Ag2PdSn (space group Pmn21), (100) surface, 7.0 Å film by PET-MAD-S 1.6 (machine-learned potential) => surface energy per unit area 0.85 J m⁻²
In₂AsP(11-20) surface (space group P3m1), 8.4 Å thick by r2SCAN+rVV10 (remark: doubtful: it includes the strain energy of another functional's geometry) => surface energy per unit area 0.67 J m⁻²
Pb₄SSe₃ (space group R-3m), Se-site As (site 1 of 2), 1 out of 12 by PBEsol => unit-cell parameter a 4.258 angstrom, c lattice constant 41.95 angstrom, ⟨d_NN⟩ (dopant site, 6-fold coordination) 2.961 angstrom, relative variation of the volume per atom -0.969 %
CoFe, (010) film, about 12 Å thick ({110} on the underlying cubic axes) by PBEsol => unit-cell parameter a 2.779 angstrom, b lattice parameter 3.939 angstrom, average nearest-neighbor distance ⟨d_NN⟩ 2.390 angstrom, vertical distance between the top and bottom atoms 10.04 angstrom
Zr₂SiGeO₈ (space group Pmmm) by rigid-ion Morse (force field) => V/N 11.0 Å³ per atom
Al₄P₃As (space group Amm2), Al-site Mg (next to 4 P), -1.2% (001) epitaxial strain, dopant fraction 1/16 by PET-MAD-S 1.6 (machine-learned potential) => energy of substitution 0.68 eV
Tl₄Br₃Cl (space group Pm-3m) by MACE-MPA-0 (machine-learned potential) => V/N 37.9 Å³ per atom
InBiSe₃ (space group R3m) by HSE06@PBE => calculated E_g 0.85 eV [lab value: InBiSe3 (alloy, R-3m): band gap = 0.85 eV (film, optical)]
WC-type molybdenum monophosphide(11-20) surface, 4.8 Å thick by LDA => average nearest-neighbor distance ⟨d_NN⟩ 2.380 angstrom, slab thickness d between the centres of the outermost atoms 3.646 angstrom, shortest interatomic contact 2.321 angstrom
zinc-blende GaN (space group F-43m), Se substituting for N, 1 in 16 by TPSS (remark: doubtful: it includes the strain energy of another functional's geometry) => energy of substitution 2.63 eV
2H-metallic silver(0001) surface, 12.0 Å thick by WC => mean density of states in a window of roughly ±0.2 eV centred on E_F 0.292 states/eV per atom
Ga3P2As (space group Imm2), (100) surface, 5.8 Å film by HSE06@PBE => calculated E_g^dir 1.493 eV